Simulation summary

With DFT (r2SCAN), we obtain for AlAgF6 (R-3) a volume of 11.7 A^3/atom.

Calculations on CrRu5Si4 (P4/mmm, No. 123) with DFT (r2SCAN) (remark: not the ground state) yield a formation energy per atom of -0.54 eV/atom.

Calculations on ordered In0.2Ga0.8P0.4As0.6 (Imm2, No. 44) (under biaxial strain of -1.5% in the (001) plane) with DFT-PBEsol yield an electron effective mass of 0.05 m0.

With PET-MAD-S 1.6 (machine-learned potential), we obtain for Hf2AuAs4 (P-4m2, No. 115) a lowest Γ-point phonon frequency excluding acoustic modes (imaginary reported as negative) of 28.58 cm-1.

Calculations on In2Al5P7 (R3m, No. 160) with DFT-PBEsol yield a harmonic mean of the directional hole effective masses of 0.352 m0.

With DFT (r2SCAN), we obtain for ordered PdSe0.875S0.125 (P1, No. 1) (at a pressure of 4.5 GPa) (remark: doubtful: the average over energy may be far from the value at the Fermi level itself, and can even change the other way) a D(E) averaged from about 0.4 eV below to about 0.4 eV above EF of 0.303 states/eV per atom.

With OFR2, we obtain for HfCo4Al5 (P4/mmm, No. 123) a volume of 12.5 A^3/atom.

With DFT (r2SCAN), we obtain for PtZn8 (I4/mmm, No. 139) (under biaxial strain of -1% in the (001) plane) a lattice strain perpendicular to the (001) planes of 1.372 %.

Calculations on TaPdHg2 (P4/mmm) with hybrid DFT (HSE06) (remark: doubtful: it includes the strain energy of another functional's geometry) yield a formation energy per atom of 0.29 eV/atom.

With MACE-MPA-0 (machine-learned potential), we obtain for LiBa4Bi3O12 (Im-3m, No. 229) (under uniaxial strain of +1% in the [111] direction) an energy relative to the unstrained structure of 0.595 meV/atom and a tension-positive uniaxial stress of 1.180 GPa.

With DFT (LDA), we obtain for C5H12Te4 (I-4) (remark: doubtful: it includes the strain energy of another functional's geometry) a formation energy per atom of 0.06 eV/atom.

Calculations on HfRuGe (P-6m2, No. 187) with DFT (r2SCAN) yield a D(E) averaged from about 0.2 eV below to about 0.2 eV above EF of 0.601 states/eV per atom, a mean Fermi velocity ⟨vF⟩ of 4.729 10⁵ m/s, a Voigt–Reuss–Hill shear modulus of 52.93 GPa, a VRH Young's modulus of 145.1 GPa, a C11 of 305.3 GPa and a C12 of 237.6 GPa.

Calculations on InGa3Al2N6 (C222) (-3% biaxial strain in the (001) plane) with DFT (r2SCAN) yield a static εr of 9.4.

Calculations on PS2 (C2/m, No. 12) with r2SCAN+D3(BJ) yield a calculated minimum direct band gap of 1.631 eV.

Calculations on MnCo (Pm-3m, No. 221) (under uniaxial strain of +4.5% in the [001] direction) with MS1 yield a D(E) averaged from about 0.2 eV below to about 0.2 eV above EF of 0.716 states/eV per atom, a mean Fermi velocity ⟨vF⟩ of 3.775 10⁵ m/s, a spin polarization near the Fermi level of 78.85 %, a max. atomic spin moment ms of 3.043 μB, an energy relative to the unstrained structure of 14.75 meV/atom and a tension-positive uniaxial stress of 8.349 GPa.

With r2SCAN+rVV10, we obtain for Hf2NbSe3Te3 (P3m1, No. 156) (under biaxial strain of -1% in the (0001) plane) a D(E) averaged from about 0.2 eV below to about 0.2 eV above EF of 0.406 states/eV per atom, an energy relative to the unstrained structure of 2.181 meV/atom and an average in-plane normal stress (+ tensile, − compressive) of -1.326 GPa.

With PET-MAD-S 1.6 (machine-learned potential), we obtain for BaHfSe3 (Amm2) (remark: doubtful: the cell is unstable against strain in DFT) a K0 of 65 GPa.

Calculations on Mn4Si7 (P-4c2) (-0.8% uniaxial strain along [001]) with DFT (r2SCAN) yield a volume of 11.5 A^3/atom. As measured, unstrained Mn4Si7 (P-4c2) has a volume of 12.12 Å³/atom (diffraction).

Calculations on Ca3MgZn2N2As2 (Pm, No. 6) with DFT (r2SCAN) yield a calculated minimum direct band gap of 0.956 eV.

Calculations on KBa2O6Br (R-3, No. 148) with DFT-PBEsol yield a lowest Γ-point phonon frequency excluding acoustic modes (imaginary reported as negative) of 47.19 cm-1, an orientationally averaged electronic relative permittivity εr,∞ of 3.905, a reflectivity R(λ = 589 nm) of 13.96 %, a n at 589 nm of 2.192, a k at 589 nm of 0.035 and a n at 193 nm of 2.636.

Calculations on Se2S (P1) with HSE06+D3 (remark: doubtful) yield a harmonic mean of the directional hole effective masses of 1.359 m0.

With rVV10, we obtain for C12H12N2Te2 (P-1, No. 2) (at a pressure of 6 GPa) (remark: doubtful: the cell isn't fully relaxed; without LO-TO splitting) a highest optical phonon frequency at Γ of 3222 cm-1.

Calculations on SnGe4Se3Te2 (I4mm) with DFT-PBEsol yield a formation energy per atom of -0.19 eV/atom.

Calculations on RbLiWO4 (P31c) with DFT-PBEsol (remark: doubtful) yield a harmonic mean of the directional hole effective masses of 3.534 m0.

With PET-MAD-S 1.6 (machine-learned potential), we obtain for ordered Mg0.5Cd0.5S (Amm2, No. 38) a K0 of 32 GPa.

Calculations on Hf2VTe6 (C2/m, No. 12) with r2SCAN+D3(BJ) yield a D(E) averaged from about 0.2 eV below to about 0.2 eV above EF of 0.334 states/eV per atom, a spin polarization near the Fermi level of 47.45 % and a max. atomic spin moment ms of 1.726 μB.

With r2SCAN+D3(BJ), we obtain for ZrSeTe (C2/m, No. 12) a min. Zr–1NN distance of 2.677 angstrom and a longest Zr bond length in the first coordination shell of 2.917 angstrom.

With PET-OMat-S (machine-learned potential), we obtain for Ba2IrPtIn4 (Amm2) (-1% uniaxial strain along [010]) an energy relative to the unstrained structure of 0.327 meV/atom and a tension-positive uniaxial stress of -0.426 GPa.

Calculations on PbSiC2 (Pmm2, No. 25) (at a pressure of 0.5 GPa) with DFT (LDA) yield a D(E) averaged from about 0.2 eV below to about 0.2 eV above EF of 0.325 states/eV per atom.

With DFT (r2SCAN), we obtain for LiBaAgHfS4 (P-42c, No. 112) a harmonic mean of the directional hole effective masses of 0.792 m0 and an optical transition energy (median) of 6.010 eV.

With DFT (r2SCAN), we obtain for Fe3Pd3Mn2 (Pmmm, No. 47) (under biaxial strain of +1.6% in the (001) plane) (remark: not the ground state) a lattice parameter a of 3.565 angstrom, a b of 4.003 angstrom, a c-axis length of 8.006 angstrom, a ρ of 8.672 g/cm³, a mean distance to the closest neighbouring atom of 2.668 angstrom and a min. Fe–1NN distance of 2.661 angstrom.

With WC, we obtain for normal spinel iron orthotitanate a magnetic moment per atom of 1.14 Bohr magnetons per atom. Experimentally, it has a saturation moment per atom of 0.029 μB (ulvöspinel, in a saturating field, approximate; weak net moment of a nominal antiferromagnet).